DFT results

DFT (r2SCAN) run on Y7HfB16 in P6/mmm, hexagonal finished: energy of formation = -0.67 eV/atom
DFT (r2SCAN) run on NaCu2Ta4O12 in Immm, orthorhombic, species: O2, start: crystal (remark: the crystal is unstable) finished: energy to give off O2 = 2.16 eV per molecule
Boltzmann equation in PET-MAD, on a structure that the potential relaxed and DFT didn't run on NaReN2 in P-6m2, hexagonal, temperature: 300 finished: share of the lattice thermal conductivity that is tunnelling between modes at 300 K by the Boltzmann equation in a learned potential = 0.00 %, share of the heat-carrying phonons' scattering that is by four-phonon collisions at 300 K by the Boltzmann equation in a learned potential = 10.0 %, free path beyond which half of the heat is carried at 300 K by the Boltzmann equation in a learned potential = 110.7 nm, lattice thermal conductivity along a at 300 K by the Boltzmann equation in a learned potential = 107.38 W/(m K), lattice thermal conductivity along b at 300 K by the Boltzmann equation in a learned potential = 107.38 W/(m K), lattice thermal conductivity along c at 300 K by the Boltzmann equation in a learned potential = 12.81 W/(m K)
DFT (r2SCAN) run on RhZnP in Pnma, (001) surface finished: work function = 4.51 eV
r²SCAN+rVV10 run on Zn2AsBr in Pbam, orthorhombic finished: volume = 24.0 Å³/atom
DFT (r2SCAN) run on Fe4BeAs2 in I4/mcm, tetragonal finished: mean surface energy of the equilibrium shape = 0.92 J/m², share of the equilibrium shape on its main form of face = 69 %, flatness of the equilibrium shape = 1, elongation of the equilibrium shape = 1.72, sphericity of the equilibrium shape = 0.84, formation energy of a 5 nm particle = 0.013 eV per atom
r²SCAN+rVV10 run on Zr6AuSn2 in P-62m, hexagonal finished: energy of formation = -0.53 eV/atom
DFT (r2SCAN) run on Na3SrTaO5 in P-1 finished: bulk modulus = 70 GPa
r²SCAN+rVV10 run on NaSc2Te4 (0001) surface in R-3m, rhombohedral finished: work function = 6.21 eV
DFT (r2SCAN) run on La2TiVO6 in P21/c, monoclinic finished: net moment = 0.00 μB/atom
hybrid DFT (HSE06) run on GaCH3Te in P312, trigonal finished: computed least direct gap = 2.68 eV
hybrid DFT (HSE06) run on TlAgZnSiS4 in I-4 finished: computed band gap = 2.37 eV
DFT (r2SCAN) run on Mn2GeC in P63/mmc, hexagonal finished: volume = 11.2 Å³/atom
r²SCAN+rVV10 run on NaNiPtSi3 in P-3m1 finished: volume = 17.5 Å³/atom
DFT (r2SCAN) run on Mg4PtF12 in P21212, orthorhombic finished: net moment = 0.00 μB/atom
DFT (r2SCAN) run on chalcopyrite-type zinc germanium diphosphide (116) surface finished: surface energy = 0.97 J/m2
r²SCAN+rVV10 run on Tl4Y7UCl28 in P1, triclinic finished: density = 4.10 g/cm³, energy above competing phases = 9 meV/atom, cohesive energy = 4.45 eV/atom
r²SCAN+rVV10 run on Ge(SO4)(SeO3) in P-3, trigonal finished: computed band gap = 3.73 eV
DFT (r2SCAN) run on CsBa2Sr4Ca2H5S6 in I4/mmm finished: net moment = 0.00 μB/atom
DFT (r2SCAN) run on BeGa2O4 in Fd-3m, cubic finished: energy of formation = -2.24 eV/atom
DFT (r2SCAN) run on AcPaC2 in R-3m, rhombohedral finished: density = 10.36 g/cm³, energy above competing phases = 177 meV/atom, cohesive energy = 6.49 eV/atom, states at Fermi level = 0.61 per eV per atom
DFT (r2SCAN) run on AgCu3O4 (301) surface in Pmmm, orthorhombic finished: surface energy = 0.63 J/m2
hybrid DFT (HSE06) run on LiMg4Be6AlH24 in Cm, monoclinic finished: computed least direct gap = 5.57 eV
PBEsol ΔSCF, scaled to measurement run on CsGdI4 in Pbcm, orthorhombic finished: energy of Ce³⁺'s lowest 4f-5d absorption = 3.27 eV, energy of Ce³⁺'s 5d-4f emission = 3.06 eV